Relaxed structures from a DFT study of Bi on Sb's site in Sb2Se3 (Pnma)

They can include metastable forms and reference structures, such as a clean host or a free molecule. Learned potentials proposed many of the starting structures, and made any amorphous part.

A periodic cell (BiSb23Se36), relaxed in r2SCAN+rVV10:
60
Lattice="0 0 -11.609 0 -11.9659 0 -12.0115 0 0" pbc="T T T"
Sb -4.263 -8.956 -11.172
Sb -4.261 -4.976 -11.17
Sb -4.26 -0.993 -11.174
Se -10.479 -8.951 -11.005
Se -10.473 -5.03 -10.992
Se -10.478 -1.099 -11.012
Se -6.639 -8.974 -10.105
Se -6.641 -4.986 -10.108
Se -6.639 -0.997 -10.112
Bi -11.775 -11 -9.623
Sb -11.661 -6.995 -9.632
Sb -11.663 -3.037 -9.643
Se -3.464 -10.964 -9.364
Se -3.459 -6.972 -9.361
Se -3.462 -2.986 -9.362
Se -9.505 -3.011 -8.054
Se -9.481 -10.981 -8.04
Se -9.503 -6.994 -8.049
Sb -5.629 -10.939 -7.769
Sb -5.626 -6.953 -7.79
Sb -5.627 -2.963 -7.785
Se -0.641 -8.974 -7.288
Se -0.651 -4.983 -7.267
Se -0.643 -0.993 -7.287
Se -4.457 -8.936 -6.422
Se -4.465 -4.948 -6.42
Se -4.46 -0.964 -6.418
Sb -10.256 -9.013 -6.25
Sb -10.256 -1.012 -6.256
Sb -10.271 -5.012 -6.247
Sb -1.74 -10.943 -5.351
Sb -1.747 -6.95 -5.341
Sb -1.749 -2.981 -5.344
Se -7.53 -11.005 -5.188
Se -7.545 -7.019 -5.19
Se -7.546 -3.026 -5.187
Se -11.36 -10.972 -4.316
Se -11.368 -6.985 -4.311
Se -11.37 -2.988 -4.31
Sb -6.376 -9.001 -3.818
Sb -6.386 -5.017 -3.826
Sb -6.372 -1.031 -3.823
Se -2.513 -0.979 -3.551
Se -2.507 -8.96 -3.547
Se -2.516 -4.968 -3.55
Se -8.546 -8.984 -2.252
Se -8.551 -4.995 -2.252
Se -8.543 -1.004 -2.251
Sb -0.327 -8.924 -1.981
Sb -0.337 -4.951 -1.984
Sb -0.333 -0.979 -1.995
Se -5.375 -10.969 -1.497
Se -5.372 -6.982 -1.499
Se -5.37 -2.994 -1.501
Se -1.541 -10.923 -0.65
Se -1.544 -6.929 -0.642
Se -1.541 -2.954 -0.64
Sb -7.755 -10.992 -0.438
Sb -7.756 -7.003 -0.441
Sb -7.753 -3.007 -0.44

A periodic cell (BiSb23Se36, charge +2), relaxed in r2SCAN+rVV10:
60
Lattice="0 0 -11.609 0 -11.9659 0 -12.0115 0 0" pbc="T T T"
Sb -4.28 -8.956 -11.206
Sb -4.24 -4.986 -11.187
Sb -4.223 -1.004 -11.24
Se -10.568 -8.923 -10.955
Se -10.488 -4.973 -10.902
Se -10.34 -0.858 -10.56
Se -6.632 -8.979 -10.107
Se -6.614 -4.985 -10.112
Se -6.564 -1.008 -10.137
Bi -0.13 -10.838 -9.654
Sb -11.758 -6.947 -9.654
Se -3.439 -10.974 -9.399
Se -3.441 -6.978 -9.381
Sb -11.76 -3.061 -9.381
Se -3.399 -2.994 -9.396
Se -9.487 -11.596 -8.662
Se -9.557 -6.974 -8.047
Se -9.495 -3.072 -8.001
Sb -5.598 -10.957 -7.76
Sb -5.603 -6.955 -7.821
Sb -5.555 -2.975 -7.809
Se -0.722 -8.964 -7.311
Se -0.637 -4.951 -7.259
Se -0.679 -0.996 -7.316
Se -4.465 -8.945 -6.407
Se -4.446 -4.976 -6.406
Se -4.44 -0.971 -6.391
Sb -10.293 -1.063 -6.294
Sb -10.395 -8.823 -6.183
Sb -10.223 -5.02 -6.246
Sb -1.746 -3.008 -5.357
Se -7.611 -11.013 -5.276
Sb -1.804 -10.895 -5.312
Se -7.589 -7.026 -5.216
Sb -1.84 -6.933 -5.248
Se -7.56 -3.041 -5.215
Se -11.312 -7.053 -4.41
Se -11.414 -10.946 -4.294
Se -11.343 -2.912 -4.319
Sb -6.443 -9.027 -3.869
Sb -6.455 -1.017 -3.864
Sb -6.413 -5.029 -3.832
Se -2.495 -8.929 -3.49
Se -2.37 -4.971 -3.491
Se -2.5 -0.991 -3.523
Se -8.584 -8.993 -2.242
Se -8.56 -4.993 -2.235
Se -8.594 -1.002 -2.228
Sb -0.258 -0.928 -2.199
Sb -0.256 -8.9 -1.893
Sb -0.17 -4.913 -1.769
Se -5.352 -10.978 -1.525
Se -5.369 -6.993 -1.522
Se -5.346 -3.002 -1.542
Se -1.53 -10.893 -0.701
Se -1.53 -6.878 -0.607
Se -1.346 -2.884 -0.598
Sb -7.722 -10.98 -0.464
Sb -7.737 -6.999 -0.442
Sb -7.699 -3.014 -0.444

A periodic cell (BiSb23Se36, charge -2), relaxed in r2SCAN+rVV10:
60
Lattice="0 0 -11.609 0 -11.9659 0 -12.0115 0 0" pbc="T T T"
Sb -4.234 -8.941 -11.207
Sb -4.245 -4.96 -11.201
Sb -4.226 -0.981 -11.203
Se -10.492 -8.942 -11.043
Se -10.485 -5.014 -11.019
Se -10.487 -1.083 -11.038
Se -6.65 -8.968 -10.091
Se -6.653 -4.986 -10.093
Se -6.65 -0.999 -10.099
Bi -11.903 -10.996 -9.658
Sb -11.744 -7.002 -9.678
Sb -11.736 -3.014 -9.687
Se -3.462 -10.955 -9.378
Se -3.46 -6.966 -9.384
Se -3.462 -2.98 -9.378
Se -9.515 -10.995 -8.091
Se -9.527 -7.011 -8.103
Se -9.519 -3.025 -8.098
Sb -5.652 -10.93 -7.78
Sb -5.648 -6.943 -7.812
Sb -5.646 -2.95 -7.806
Se -0.661 -8.978 -7.294
Se -0.671 -4.981 -7.28
Se -0.659 -0.993 -7.289
Se -4.471 -8.926 -6.432
Se -4.477 -4.941 -6.434
Se -4.469 -0.957 -6.428
Sb -10.26 -9.021 -6.305
Sb -10.284 -5.017 -6.292
Sb -10.257 -1.013 -6.308
Sb -1.73 -10.933 -5.3
Sb -1.745 -6.948 -5.303
Sb -1.739 -2.973 -5.303
Se -7.513 -11.011 -5.172
Se -7.536 -7.03 -5.174
Se -7.535 -3.032 -5.173
Se -11.342 -10.97 -4.301
Se -11.358 -6.983 -4.308
Se -11.35 -2.993 -4.302
Sb -6.341 -9.006 -3.799
Sb -6.375 -5.028 -3.806
Sb -6.351 -1.042 -3.798
Se -2.498 -8.941 -3.499
Se -2.491 -4.953 -3.507
Se -2.491 -0.972 -3.504
Se -8.536 -8.991 -2.23
Se -8.547 -5 -2.229
Se -8.542 -1.007 -2.226
Sb -0.249 -4.961 -1.955
Sb -0.254 -1.008 -1.957
Sb -0.245 -8.923 -1.95
Se -5.355 -10.972 -1.507
Se -5.358 -6.989 -1.509
Se -5.351 -2.985 -1.51
Se -1.536 -10.94 -0.637
Se -1.532 -6.945 -0.612
Se -1.529 -2.972 -0.597
Sb -7.761 -10.997 -0.403
Sb -7.783 -7.02 -0.406
Sb -7.774 -3.008 -0.405

A periodic cell (BiSb23Se36, charge -1, atomic moments summing to 0.5 μB), relaxed in r2SCAN+rVV10:
60
Lattice="0 0 -11.609 0 -11.9659 0 -12.0115 0 0" pbc="T T T"
Sb -4.246 -8.953 -11.189
Sb -4.249 -4.971 -11.186
Sb -4.243 -0.988 -11.187
Se -10.479 -8.944 -11.029
Se -10.474 -5.021 -11.013
Se -10.477 -1.092 -11.028
Se -6.644 -8.972 -10.101
Se -6.646 -4.986 -10.101
Se -6.645 -0.997 -10.107
Sb -11.696 -6.995 -9.66
Sb -11.692 -3.027 -9.666
Bi -11.831 -10.995 -9.643
Se -3.465 -10.96 -9.368
Se -3.46 -6.971 -9.372
Se -3.463 -2.983 -9.369
Se -9.494 -10.99 -8.06
Se -9.515 -6.998 -8.072
Se -9.512 -3.019 -8.072
Sb -5.645 -10.934 -7.774
Sb -5.639 -6.947 -7.803
Sb -5.639 -2.957 -7.798
Se -0.649 -8.973 -7.293
Se -0.66 -4.981 -7.269
Se -0.649 -0.997 -7.289
Se -4.466 -8.931 -6.426
Se -4.471 -4.944 -6.428
Se -4.467 -0.959 -6.423
Sb -10.257 -9.016 -6.275
Sb -10.275 -5.011 -6.259
Sb -10.256 -1.01 -6.277
Sb -1.737 -10.941 -5.331
Sb -1.749 -6.949 -5.328
Sb -1.748 -2.98 -5.33
Se -7.52 -11.01 -5.179
Se -7.538 -7.026 -5.183
Se -7.539 -3.031 -5.182
Se -11.353 -10.971 -4.312
Se -11.367 -6.984 -4.309
Se -11.366 -2.99 -4.302
Sb -6.355 -9.005 -3.807
Sb -6.376 -5.023 -3.815
Sb -6.359 -1.038 -3.808
Se -2.504 -8.953 -3.527
Se -2.509 -4.963 -3.53
Se -2.504 -0.972 -3.529
Se -8.539 -8.986 -2.242
Se -8.547 -4.996 -2.242
Se -8.542 -1.005 -2.24
Sb -0.294 -8.928 -1.967
Sb -0.3 -4.959 -1.972
Sb -0.301 -0.992 -1.975
Se -5.365 -10.971 -1.501
Se -5.362 -6.982 -1.502
Se -5.36 -2.991 -1.503
Se -1.542 -10.933 -0.633
Se -1.541 -6.94 -0.623
Se -1.539 -2.965 -0.618
Sb -7.761 -10.988 -0.421
Sb -7.769 -7.006 -0.423
Sb -7.766 -3.004 -0.423

A periodic cell (BiSb23Se36), relaxed in r2SCAN+rVV10:
60
Lattice="0 0 -11.609 0 -11.9659 0 -12.0115 0 0" pbc="T T T"
Sb -4.264 -8.963 -11.187
Sb -4.252 -4.969 -11.159
Sb -4.258 -0.974 -11.184
Se -10.491 -9.023 -10.978
Se -10.484 -5.023 -10.97
Se -10.491 -1.023 -10.978
Se -6.63 -8.951 -10.087
Se -6.63 -4.984 -10.103
Se -6.625 -1.023 -10.089
Sb -11.687 -11 -9.615
Sb -11.668 -7.008 -9.61
Sb -11.664 -3.025 -9.604
Se -3.463 -10.963 -9.372
Se -3.452 -6.977 -9.366
Se -3.45 -2.981 -9.364
Se -9.511 -10.978 -8.056
Se -9.498 -6.995 -8.054
Se -9.494 -2.997 -8.05
Sb -5.621 -10.943 -7.785
Sb -5.612 -6.948 -7.78
Sb -5.609 -2.971 -7.772
Se -0.644 -8.965 -7.289
Se -0.636 -4.98 -7.305
Se -0.641 -0.992 -7.288
Se -4.462 -8.942 -6.417
Se -4.442 -4.951 -6.408
Se -4.459 -0.958 -6.413
Sb -10.262 -5.002 -6.252
Sb -10.266 -8.987 -6.244
Sb -10.265 -1.008 -6.242
Sb -1.744 -10.95 -5.362
Sb -1.739 -6.961 -5.359
Sb -1.738 -2.972 -5.361
Se -7.557 -11.007 -5.184
Se -7.537 -7.011 -5.21
Se -7.534 -3.036 -5.206
Se -11.366 -10.966 -4.32
Se -11.361 -6.979 -4.322
Se -11.36 -2.993 -4.323
Sb -6.405 -9.004 -3.812
Sb -6.376 -5.016 -3.84
Sb -6.403 -1.027 -3.807
Se -2.506 -8.953 -3.56
Se -2.502 -4.968 -3.555
Se -2.506 -0.984 -3.561
Se -8.592 -8.928 -2.275
Se -8.548 -4.997 -2.263
Se -8.592 -1.066 -2.276
Sb -0.34 -8.93 -1.992
Sb -0.338 -4.943 -1.983
Sb -0.339 -0.956 -1.992
Se -5.354 -10.971 -1.516
Se -5.376 -6.983 -1.502
Se -5.375 -2.998 -1.506
Se -1.53 -10.919 -0.64
Se -1.526 -6.931 -0.633
Se -1.525 -2.94 -0.633
Sb -7.76 -6.99 -0.454
Sb -7.756 -3.033 -0.455
Bi -7.814 -10.996 -0.384

A periodic cell (BiSb23Se36, charge +2), relaxed in r2SCAN+rVV10:
60
Lattice="0 0 -11.609 0 -11.9659 0 -12.0115 0 0" pbc="T T T"
Bi -8.185 -11.327 -11.505
Sb -4.265 -4.96 -11.255
Se -10.501 -9.025 -11.061
Sb -4.244 -8.933 -11.125
Se -10.483 -5 -10.995
Se -10.616 -0.999 -11.023
Sb -4.306 -1.019 -10.957
Se -6.633 -4.998 -10.113
Se -6.632 -8.976 -10.02
Se -6.706 -1.14 -9.918
Sb -11.76 -10.946 -9.623
Sb -11.631 -7.005 -9.63
Sb -11.681 -3.079 -9.542
Se -3.443 -6.979 -9.385
Se -3.46 -10.996 -9.292
Se -3.497 -2.915 -9.314
Se -9.546 -10.967 -8.135
Se -9.462 -6.985 -8.097
Se -9.476 -2.968 -8.078
Sb -5.666 -6.881 -7.902
Sb -5.677 -11.032 -7.787
Sb -5.666 -2.981 -7.582
Se -0.629 -8.947 -7.353
Se -0.583 -4.964 -7.383
Se -0.621 -0.976 -7.333
Se -4.424 -8.928 -6.572
Se -4.386 -4.981 -6.464
Sb -10.267 -8.957 -6.291
Sb -10.235 -4.98 -6.274
Sb -10.261 -0.996 -6.269
Se -4.485 -0.953 -6.338
Sb -1.708 -10.945 -5.408
Sb -1.724 -2.961 -5.384
Sb -1.712 -6.942 -5.346
Se -7.544 -10.953 -5.237
Se -7.538 -6.989 -5.214
Se -7.512 -3.018 -5.128
Se -11.323 -6.958 -4.365
Se -11.339 -2.975 -4.373
Se -11.35 -10.948 -4.348
Sb -6.06 -8.945 -4.333
Sb -6.337 -4.997 -3.775
Sb -6.444 -0.938 -3.713
Se -2.498 -8.924 -3.61
Se -2.478 -4.951 -3.577
Se -2.524 -0.974 -3.611
Se -8.537 -5.122 -2.279
Se -8.672 -1.072 -2.209
Se -7.86 -9.32 -2.062
Sb -0.371 -8.92 -1.981
Sb -0.339 -4.903 -1.95
Sb -0.379 -0.927 -2.039
Se -5.91 -10.637 -1.585
Se -5.425 -3 -1.514
Se -5.262 -6.95 -1.389
Se -1.617 -10.899 -0.709
Se -1.557 -2.911 -0.652
Se -1.541 -6.904 -0.64
Sb -7.854 -3.161 -0.566
Sb -7.619 -7.071 -0.273

A periodic cell (BiSb23Se36, charge +2), relaxed in r2SCAN+rVV10 with forces of up to 0.13 eV/Å left:
60
Lattice="0 0 -11.609 0 -11.9659 0 -12.0115 0 0" pbc="T T T"
Sb -4.282 -9.036 -11.216
Sb -4.268 -1.006 -11.204
Sb -4.155 -5.021 -11.061
Se -10.439 -5.023 -10.921
Se -10.435 -1.003 -10.852
Se -10.414 -9.051 -10.78
Se -6.64 -5.029 -10.286
Se -6.645 -8.984 -10.125
Se -6.638 -1.071 -10.127
Bi -0.097 -11.005 -9.909
Sb -11.652 -7.016 -9.568
Sb -11.653 -3.021 -9.613
Se -3.413 -11.004 -9.44
Se -3.444 -6.978 -9.365
Se -3.447 -3.064 -9.362
Se -9.492 -6.981 -7.966
Se -9.504 -2.997 -7.976
Sb -5.566 -10.976 -7.767
Sb -5.608 -6.995 -7.743
Sb -5.618 -2.987 -7.744
Se -9.01 -10.945 -7.487
Se -0.593 -8.998 -7.235
Se -0.651 -4.973 -7.215
Se -0.603 -0.958 -7.218
Se -4.375 -8.957 -6.471
Se -4.376 -1.038 -6.473
Se -4.451 -4.984 -6.391
Sb -10.245 -4.988 -6.257
Sb -10.295 -8.883 -6.059
Sb -10.3 -1.106 -6.058
Se -7.542 -11.035 -5.529
Sb -1.738 -10.94 -5.359
Sb -1.771 -6.915 -5.299
Sb -1.769 -2.977 -5.332
Se -7.51 -7.037 -5.193
Se -7.51 -3.062 -5.187
Se -11.403 -10.959 -4.214
Se -11.413 -6.942 -4.2
Se -11.414 -2.994 -4.212
Sb -6.341 -5.053 -3.828
Sb -6.466 -8.933 -3.682
Sb -6.487 -1.148 -3.689
Se -2.514 -8.957 -3.501
Se -2.513 -4.96 -3.493
Se -2.517 -0.977 -3.516
Se -8.571 -5.035 -2.291
Se -8.647 -9.078 -2.24
Se -8.654 -0.983 -2.239
Sb -0.309 -8.878 -2.061
Sb -0.311 -1.047 -2.064
Sb -0.346 -4.96 -1.885
Se -5.452 -7.138 -1.698
Se -5.448 -2.91 -1.72
Se -5.384 -11.007 -1.449
Se -1.559 -10.93 -0.711
Se -1.505 -6.95 -0.566
Se -1.511 -2.95 -0.567
Sb -7.789 -7.015 -0.483
Sb -7.782 -3.077 -0.49
Sb -7.753 -11.024 -0.334

A periodic cell (BiSb23Se36, charge +2), relaxed in r2SCAN+rVV10 with forces of up to 0.15 eV/Å left:
60
Lattice="0 0 -11.609 0 -11.9659 0 -12.0115 0 0" pbc="T T T"
Sb -4.252 -8.935 -11.251
Sb -4.238 -0.984 -11.247
Sb -4.188 -4.968 -11.088
Se -10.462 -5.023 -10.971
Se -10.416 -1.018 -10.928
Se -10.39 -9.036 -10.846
Se -6.635 -4.978 -10.194
Se -6.609 -8.959 -10.125
Se -6.59 -0.978 -10.118
Bi -0.046 -11.004 -9.977
Sb -11.666 -3.001 -9.67
Sb -11.657 -7.03 -9.616
Se -3.321 -10.953 -9.482
Se -3.45 -6.967 -9.361
Se -3.442 -2.979 -9.36
Sb -5.537 -10.933 -8.013
Se -9.493 -6.99 -8.024
Se -9.503 -2.994 -8.048
Sb -5.63 -6.958 -7.767
Sb -5.636 -2.949 -7.787
Se -8.547 -10.932 -7.301
Se -0.574 -9.024 -7.327
Se -0.637 -4.975 -7.292
Se -0.591 -0.943 -7.312
Se -4.512 -8.962 -6.44
Se -4.465 -4.949 -6.414
Se -4.55 -0.935 -6.442
Sb -10.229 -4.986 -6.326
Sb -10.3 -8.846 -6.091
Sb -10.3 -1.135 -6.121
Sb -1.764 -10.953 -5.45
Sb -1.775 -6.914 -5.4
Sb -1.774 -2.996 -5.412
Se -7.557 -6.994 -5.188
Se -7.543 -3.035 -5.186
Se -7.936 -11.016 -4.97
Se -11.437 -10.962 -4.292
Se -11.396 -6.944 -4.316
Se -11.397 -2.991 -4.314
Sb -6.389 -8.909 -3.771
Sb -6.358 -5.014 -3.84
Sb -6.362 -1.132 -3.766
Se -2.514 -8.947 -3.588
Se -2.466 -4.966 -3.578
Se -2.506 -0.994 -3.594
Se -8.549 -4.984 -2.257
Se -8.563 -8.98 -2.241
Se -8.544 -0.979 -2.246
Sb -0.315 -8.896 -2.144
Sb -0.299 -1.031 -2.132
Sb -0.317 -4.968 -1.894
Se -5.382 -7.006 -1.595
Se -5.376 -2.962 -1.595
Se -5.35 -10.958 -1.509
Se -1.545 -10.932 -0.783
Se -1.518 -6.955 -0.64
Se -1.507 -2.958 -0.634
Sb -7.747 -6.958 -0.466
Sb -7.736 -3.032 -0.463
Sb -7.725 -10.968 -0.421

A periodic cell (BiSb23Se36, charge -2), relaxed in r2SCAN+rVV10:
60
Lattice="0 0 -11.609 0 -11.9659 0 -12.0115 0 0" pbc="T T T"
Sb -4.284 -8.918 -11.197
Sb -4.278 -4.982 -11.18
Se -10.438 -1.073 -11.108
Sb -4.174 -0.979 -11.144
Se -10.51 -8.946 -11.009
Se -10.49 -5.026 -11.044
Se -6.666 -8.966 -10.086
Se -6.663 -4.997 -10.073
Se -6.65 -1.006 -10.102
Sb -11.795 -2.907 -9.786
Bi -12.007 -11.139 -9.676
Sb -11.725 -6.988 -9.731
Se -3.477 -6.971 -9.362
Se -3.467 -10.956 -9.348
Se -3.464 -2.983 -9.348
Se -9.573 -11.048 -8.1
Se -9.526 -6.981 -8.094
Se -9.573 -2.965 -8.11
Sb -5.666 -6.946 -7.789
Sb -5.664 -2.958 -7.797
Sb -5.666 -10.94 -7.749
Se -0.68 -9.007 -7.33
Se -0.693 -4.942 -7.269
Se -0.693 -0.989 -7.177
Se -4.472 -8.939 -6.42
Se -4.483 -4.947 -6.429
Se -4.47 -0.963 -6.415
Sb -10.293 -9.016 -6.329
Sb -10.298 -5.012 -6.319
Sb -10.245 -1.012 -6.309
Sb -1.732 -10.949 -5.295
Sb -1.765 -6.972 -5.325
Sb -1.746 -2.988 -5.292
Se -7.52 -11.011 -5.161
Se -7.544 -7.026 -5.163
Se -7.53 -3.033 -5.163
Se -11.357 -6.985 -4.381
Se -11.36 -10.933 -4.26
Se -11.389 -3.015 -4.224
Sb -6.354 -8.998 -3.782
Sb -6.372 -5.032 -3.781
Sb -6.334 -1.047 -3.808
Se -2.484 -8.903 -3.482
Se -2.486 -5.008 -3.498
Se -2.533 -0.974 -3.497
Se -8.552 -8.999 -2.231
Se -8.552 -5.003 -2.234
Se -8.527 -1.009 -2.226
Sb -0.246 -5.011 -1.967
Sb -0.297 -0.983 -2.001
Sb -0.235 -8.86 -1.934
Se -5.352 -10.98 -1.487
Se -5.369 -6.986 -1.491
Se -5.338 -2.986 -1.5
Se -1.528 -10.929 -0.645
Se -1.551 -6.946 -0.556
Se -1.516 -2.938 -0.608
Sb -7.728 -11.024 -0.391
Sb -7.857 -7.032 -0.422
Sb -7.747 -2.987 -0.408

A periodic cell (BiSb47Se72, charge -2), relaxed in r2SCAN+rVV10:
120
Lattice="0 11.9659 11.609 0 11.9659 -11.609 -12.0115 0 11.609" pbc="T T T"
Se -0.638 10.971 -7.338
Se -0.642 14.954 -7.339
Sb -1.758 8.961 -5.365
Sb -1.749 12.965 -5.378
Sb -6.337 10.954 -3.842
Se -2.511 6.981 -3.564
Se -2.518 10.974 -3.565
Se -2.516 14.957 -3.564
Se -8.518 10.972 -2.274
Sb -0.281 3.025 -1.978
Sb -0.316 7.005 -2.002
Sb -0.328 10.974 -2.004
Sb -0.323 14.947 -2.006
Sb -0.318 18.921 -2.006
Se -5.364 8.966 -1.516
Se -5.37 12.954 -1.506
Se -5.366 16.943 -1.514
Se -1.537 5.001 -0.644
Se -1.532 8.985 -0.632
Se -1.533 12.962 -0.633
Se -1.531 16.939 -0.635
Se -1.535 20.921 -0.643
Sb -7.758 8.968 -0.459
Sb -7.76 12.953 -0.445
Sb -4.253 6.986 0.425
Sb -4.25 10.969 0.424
Sb -4.253 14.958 0.422
Sb -4.25 18.94 0.426
Se -10.492 10.897 0.559
Se -6.646 6.98 1.481
Se -6.646 10.967 1.48
Se -6.647 14.956 1.484
Bi -11.862 12.947 1.952
Se -3.481 4.979 2.234
Se -3.483 8.968 2.241
Se -3.485 12.956 2.238
Se -3.482 16.942 2.241
Se -3.479 20.932 2.236
Se -9.501 8.956 3.503
Se -9.492 12.947 3.511
Se -9.499 16.943 3.502
Sb -5.664 4.987 3.803
Sb -5.665 8.978 3.81
Sb -5.666 12.963 3.812
Sb -5.663 16.952 3.811
Sb -5.667 20.944 3.797
Se -0.644 6.985 4.298
Se -0.63 10.972 4.296
Se -0.632 14.955 4.293
Se -0.641 18.946 4.295
Se -4.469 2.993 5.171
Se -4.472 6.979 5.171
Se -4.466 10.966 5.176
Se -4.467 14.956 5.176
Se -4.472 18.951 5.168
Se -4.469 22.934 5.169
Sb -10.262 6.981 5.337
Sb -10.24 10.969 5.294
Sb -10.243 14.927 5.287
Sb -10.263 18.92 5.332
Sb -1.759 5 6.246
Sb -1.739 8.99 6.237
Sb -1.743 16.941 6.234
Sb -1.742 12.971 6.265
Se -7.527 0.991 6.401
Se -7.536 4.975 6.406
Se -7.539 8.964 6.401
Se -7.53 12.952 6.407
Se -7.539 16.94 6.404
Se -7.535 20.931 6.405
Se -11.366 4.981 7.293
Se -11.377 8.965 7.282
Se -11.367 12.952 7.266
Se -11.377 16.939 7.278
Sb -6.334 2.986 7.774
Sb -6.344 6.967 7.768
Sb -6.34 10.953 7.769
Sb -6.336 14.946 7.771
Sb -6.343 18.933 7.767
Se -2.512 6.984 8.044
Se -2.499 10.976 8.058
Se -2.495 14.965 8.06
Se -8.522 2.987 9.335
Se -8.524 6.98 9.338
Se -8.524 10.964 9.338
Se -8.524 14.953 9.336
Se -8.524 18.942 9.336
Sb -0.294 10.943 9.63
Se -5.359 8.964 10.099
Se -5.36 12.953 10.091
Se -5.363 16.944 10.097
Se -1.536 12.963 10.957
Sb -7.765 4.97 11.151
Sb -7.754 8.966 11.155
Sb -7.755 12.952 11.152
Sb -7.759 16.937 11.154
Sb -4.244 10.961 12.026
Sb -4.249 14.965 12.023
Se -10.492 3.049 12.162
Se -10.475 6.999 12.191
Se -10.478 10.963 12.205
Se -10.478 14.944 12.204
Se -10.474 18.912 12.192
Se -6.642 6.978 13.094
Se -6.637 10.971 13.089
Se -6.64 14.955 13.086
Sb -11.692 5 13.527
Sb -11.693 20.908 13.532
Sb -11.684 8.976 13.575
Sb -11.679 12.954 13.573
Sb -11.68 16.935 13.573
Se -3.478 12.957 13.842
Se -9.498 8.962 15.139
Se -9.498 12.952 15.144
Se -9.495 16.942 15.138
Sb -5.666 12.964 15.427
Sb -10.255 10.956 16.959
Sb -10.256 14.951 16.957
Se -11.363 8.963 18.903
Se -11.353 12.956 18.904

A periodic cell (BiSb47Se72, charge -1, atomic moments summing to 0.4 μB), relaxed in r2SCAN+rVV10:
120
Lattice="0 11.9659 11.609 0 11.9659 -11.609 -12.0115 0 11.609" pbc="T T T"
Se -0.63 10.969 -7.328
Se -0.632 14.959 -7.328
Sb -1.749 8.96 -5.358
Sb -1.74 12.965 -5.374
Sb -6.346 10.956 -3.833
Se -2.516 6.982 -3.562
Se -2.517 10.973 -3.564
Se -2.518 14.955 -3.563
Se -8.522 10.97 -2.267
Sb -0.313 3.013 -1.984
Sb -0.331 6.997 -1.997
Sb -0.338 10.972 -1.998
Sb -0.337 14.947 -1.999
Sb -0.334 18.924 -2
Se -5.359 8.972 -1.509
Se -5.371 12.96 -1.5
Se -5.362 16.948 -1.508
Se -1.537 5.001 -0.641
Se -1.531 8.983 -0.63
Se -1.532 12.961 -0.629
Se -1.532 16.939 -0.633
Se -1.536 20.92 -0.641
Sb -7.748 8.97 -0.454
Sb -7.757 12.956 -0.445
Sb -4.252 6.99 0.432
Sb -4.254 10.973 0.43
Sb -4.257 14.96 0.43
Sb -4.251 18.944 0.433
Se -10.482 10.899 0.577
Se -6.641 6.981 1.486
Se -6.644 10.968 1.484
Se -6.646 14.958 1.486
Bi -11.816 12.96 1.971
Se -3.474 4.986 2.24
Se -3.477 8.974 2.244
Se -3.479 12.96 2.241
Se -3.476 16.946 2.244
Se -3.472 20.935 2.24
Se -9.489 8.958 3.524
Se -9.474 12.956 3.535
Se -9.488 16.955 3.524
Sb -5.65 4.993 3.807
Sb -5.655 8.982 3.812
Sb -5.654 12.968 3.813
Sb -5.652 16.957 3.814
Sb -5.652 20.948 3.804
Se -0.639 6.988 4.31
Se -0.63 10.971 4.306
Se -0.631 14.956 4.305
Se -0.636 18.941 4.309
Se -4.462 2.998 5.173
Se -4.469 6.984 5.172
Se -4.465 10.969 5.174
Se -4.465 14.96 5.174
Se -4.468 18.953 5.171
Se -4.463 22.936 5.172
Sb -10.242 10.972 5.315
Sb -10.242 14.937 5.312
Sb -10.261 18.93 5.348
Sb -10.26 6.982 5.35
Sb -1.738 8.986 6.238
Sb -1.741 16.944 6.237
Sb -1.754 5.004 6.252
Sb -1.742 12.968 6.259
Se -7.526 0.993 6.412
Se -7.534 4.979 6.415
Se -7.536 8.967 6.413
Se -7.527 12.956 6.419
Se -7.536 16.943 6.415
Se -7.534 20.934 6.415
Se -11.369 4.982 7.3
Se -11.372 8.972 7.289
Se -11.362 12.958 7.273
Se -11.375 16.945 7.285
Sb -6.343 2.987 7.78
Sb -6.351 6.969 7.775
Sb -6.346 10.955 7.777
Sb -6.343 14.949 7.78
Sb -6.351 18.936 7.775
Se -2.52 6.982 8.047
Se -2.508 10.97 8.056
Se -2.508 14.963 8.056
Se -8.522 2.99 9.343
Se -8.525 6.983 9.345
Se -8.524 10.966 9.346
Se -8.524 14.956 9.346
Se -8.525 18.943 9.345
Sb -0.316 10.944 9.624
Se -5.356 8.968 10.106
Se -5.36 12.959 10.102
Se -5.359 16.951 10.105
Se -1.537 12.962 10.963
Sb -7.753 4.975 11.155
Sb -7.745 8.968 11.159
Sb -7.749 12.956 11.156
Sb -7.75 16.942 11.158
Sb -4.25 10.964 12.035
Sb -4.255 14.968 12.035
Se -10.482 3.057 12.182
Se -10.465 7.008 12.204
Se -10.473 10.971 12.217
Se -10.473 14.951 12.217
Se -10.466 18.915 12.204
Se -6.639 6.979 13.097
Se -6.635 10.971 13.095
Se -6.639 14.956 13.095
Sb -11.663 5.014 13.546
Sb -11.666 20.91 13.548
Sb -11.666 8.984 13.584
Sb -11.662 12.962 13.583
Sb -11.665 16.942 13.582
Se -3.472 12.961 13.848
Se -9.491 8.971 15.154
Se -9.489 12.959 15.156
Se -9.489 16.947 15.153
Sb -5.65 12.97 15.435
Sb -10.256 10.963 16.967
Sb -10.258 14.953 16.967
Se -11.368 8.971 18.91
Se -11.362 12.96 18.908
